{"compound": "rhombohedral Zr4HfO10", "space_group": "#166", "system": "P = 6 GPa", "method": "PBE", "cell length a [angstrom]": 3.584, "cell parameter along the c axis [angstrom]": 43.90, "calculated density [g/cc]": 7.176, "nearest-neighbor distance averaged over all atoms [angstrom]": 2.190, "shortest center-to-vertex distance in the Hf coordination polyhedron [angstrom]": 2.170, "maximum distance from Hf to its first-shell neighbors [angstrom]": 2.188}
{"compound": "rhombohedral BiAuTeSe", "space_group": "#160", "method": "r2SCAN", "cell length a [angstrom]": 4.277, "cell parameter along the c axis [angstrom]": 20.02, "calculated density [g/cc]": 9.621, "nearest-neighbor distance averaged over all atoms [angstrom]": 2.918}
{"compound": "TaNbTe5", "space_group": "Pm", "method": "PBE", "cell length a [angstrom]": 5.543, "lattice parameter b [angstrom]": 5.575, "cell parameter along the c axis [angstrom]": 8.598, "calculated density [g/cc]": 5.981, "nearest-neighbor distance averaged over all atoms [angstrom]": 2.716, "lattice parameter β (conventional cell) [degrees]": 107.7}
{"compound": "CdZnSnO4", "space_group": "Pmma", "system": "-1.6% biaxial strain in the (001) plane", "method": "PBE", "cell length a [angstrom]": 6.168, "lattice parameter b [angstrom]": 3.254, "cell parameter along the c axis [angstrom]": 9.243, "calculated density [g/cc]": 6.455, "nearest-neighbor distance averaged over all atoms [angstrom]": 2.054, "shortest center-to-vertex distance in the Sn coordination polyhedron [angstrom]": 2.003}
{"compound": "MnFeGaAs", "space_group": "P21", "method": "PBEsol", "cell length a [angstrom]": 4.644, "lattice parameter b [angstrom]": 4.632, "cell parameter along the c axis [angstrom]": 4.689, "calculated density [g/cc]": 8.416, "nearest-neighbor distance averaged over all atoms [angstrom]": 2.355, "lattice parameter β (conventional cell) [degrees]": 92.23}
{"compound": "hexagonal ZnCaGeSb2", "space_group": "#187", "method": "r2SCAN", "cell length a [angstrom]": 4.332, "cell parameter along the c axis [angstrom]": 17.87, "calculated density [g/cc]": 4.823, "nearest-neighbor distance averaged over all atoms [angstrom]": 2.794}
{"compound": "SnZnSi2O6", "space_group": "C2/c", "method": "r2SCAN", "cell length a [angstrom]": 10.83, "lattice parameter b [angstrom]": 9.612, "cell parameter along the c axis [angstrom]": 5.440, "calculated density [g/cc]": 4.200, "nearest-neighbor distance averaged over all atoms [angstrom]": 1.707, "lattice parameter β (conventional cell) [degrees]": 110.1}
{"compound": "hexagonal La2O3", "space_group": "#164", "system": "ε_[1-100] = -0.75%, uniaxial", "method": "PBEsol", "cell length a [angstrom]": 3.887, "cell parameter along the c axis [angstrom]": 6.048, "calculated density [g/cc]": 6.795, "nearest-neighbor distance averaged over all atoms [angstrom]": 2.409, "shortest center-to-vertex distance in the O coordination polyhedron [angstrom]": 2.345, "maximum distance from O to its first-shell neighbors [angstrom]": 2.711, "expt.": "unstrained La2O3 (P-3m1): a = 3.938, c = 6.136 Å (298 K), density 6.58 g/cm³"}
{"compound": "TiZrTe4", "system": "isolated sheet", "method": "PBEsol", "cell length a [angstrom]": 3.763, "lattice parameter b [angstrom]": 6.527, "nearest-neighbor distance averaged over all atoms [angstrom]": 2.784, "geometric thickness (center to center of the outermost atoms) [angstrom]": 3.623, "shortest center-to-vertex distance in the Te coordination polyhedron [angstrom]": 2.768, "maximum distance from Te to its first-shell neighbors [angstrom]": 2.859}
{"compound": "trigonal Cr4TiZr", "space_group": "#164", "method": "PBE", "cell length a [angstrom]": 4.989, "cell parameter along the c axis [angstrom]": 7.958}
{"compound": "tetragonal FeRb4SbCl12", "space_group": "#123", "system": "(001)-plane biaxial strain: -1%", "method": "PBE", "cell length a [angstrom]": 7.189, "cell parameter along the c axis [angstrom]": 10.73, "calculated density [g/cc]": 2.828, "nearest-neighbor distance averaged over all atoms [angstrom]": 2.633, "shortest center-to-vertex distance in the Cl coordination polyhedron [angstrom]": 2.410, "maximum distance from Cl to its first-shell neighbors [angstrom]": 2.434}
{"compound": "monoclinic Pd3Pt4CoSi8", "space_group": "#6", "system": "ε_[100] = +1.2%, uniaxial", "method": "r2SCAN", "cell length a [angstrom]": 5.586, "lattice parameter b [angstrom]": 3.494, "cell parameter along the c axis [angstrom]": 11.95, "calculated density [g/cc]": 9.850, "nearest-neighbor distance averaged over all atoms [angstrom]": 2.385, "shortest center-to-vertex distance in the Si coordination polyhedron [angstrom]": 2.307}
{"compound": "triclinic MnCuO2", "space_group": "#2", "system": "(001)-plane biaxial strain: +1.5%", "method": "PBEsol", "cell length a [angstrom]": 2.888, "lattice parameter b [angstrom]": 3.130, "cell parameter along the c axis [angstrom]": 5.824, "calculated density [g/cc]": 5.478, "nearest-neighbor distance averaged over all atoms [angstrom]": 1.844, "shortest center-to-vertex distance in the Mn coordination polyhedron [angstrom]": 1.914, "expt.": "MnCuO2 (triclinic distorted delafossite, C-1 setting, P-1): a = 5.575, b = 2.88, c = 5.893 Å (2 K, neutron powder diffraction, on the paper's own axes); unstrained MnCuO2 (crednerite, C2/m): density 5380 kg/m³"}
{"compound": "rhombohedral Zr5CN4", "space_group": "#166", "system": "P = 6 GPa", "method": "PBEsol", "cell length a [angstrom]": 3.218, "cell parameter along the c axis [angstrom]": 39.30, "calculated density [g/cc]": 7.408, "nearest-neighbor distance averaged over all atoms [angstrom]": 2.265}
{"compound": "orthorhombic MoWO5", "space_group": "#38", "method": "PBE", "cell length a [angstrom]": 3.811, "lattice parameter b [angstrom]": 3.778, "cell parameter along the c axis [angstrom]": 13.08, "calculated density [g/cc]": 6.347, "nearest-neighbor distance averaged over all atoms [angstrom]": 1.911, "shortest center-to-vertex distance in the Mo coordination polyhedron [angstrom]": 1.905}
{"compound": "orthorhombic NbScGe2", "space_group": "#31", "method": "PBE", "cell length a [angstrom]": 3.802, "lattice parameter b [angstrom]": 7.067, "cell parameter along the c axis [angstrom]": 5.292, "calculated density [g/cc]": 6.613, "nearest-neighbor distance averaged over all atoms [angstrom]": 2.641, "shortest center-to-vertex distance in the Sc coordination polyhedron [angstrom]": 2.691}